{"compound": "Na3AuO", "space_group": "Pm-3m", "method": "DFT-PBE", "V/N [Å^3/atom]": 19.7}
{"compound": "SnTaSe4", "space_group": "P2/m", "method": "PBE+D3(BJ)", "V/N [Å^3/atom]": 24.2}
{"compound": "Bi2GdO4Cl", "space_group": "P4/mmm", "method": "DFT-PBEsol", "V/N [Å^3/atom]": 16.6, "experimental value": "volume 16.75 Å³/atom (diffraction)"}
{"compound": "PNbO4", "space_group": "Cmmm", "method": "MACE-MPA-0+D3(BJ) (machine-learned potential)", "V/N [Å^3/atom]": 10.0}
{"compound": "ordered Ga0.5Al0.5As0.25P0.75", "space_group": "Pm", "method": "MACE-MPA-0 (machine-learned potential)", "V/N [Å^3/atom]": 21.5}
{"compound": "Zn3CdMg2O6", "space_group": "P31m", "method": "DFT-PBE", "V/N [Å^3/atom]": 12.9}
{"compound": "Mg4ZnO5", "space_group": "C2/m", "method": "rigid-ion Morse (force field)", "V/N [Å^3/atom]": 9.4}
{"compound": "CaCN2", "space_group": "C2/m", "method": "rev-vdW-DF2", "V/N [Å^3/atom]": 14.6, "experimental value": "CaCN2 (R-3m): volume 14.54 Å³/atom (diffraction)"}
{"compound": "TiHf2C3", "space_group": "Immm", "method": "SevenNet-l3i5 (machine-learned potential)", "V/N [Å^3/atom]": 11.8}
{"compound": "Tl2CO", "space_group": "P3m1", "method": "DFT-PBE", "V/N [Å^3/atom]": 19.2}
{"compound": "MoSTe", "space_group": "R3m", "method": "rev-vdW-DF2", "V/N [Å^3/atom]": 21.2}
{"compound": "Ga2InAl3P2Sb4", "space_group": "C2", "method": "DFT-PBEsol", "V/N [Å^3/atom]": 26.6}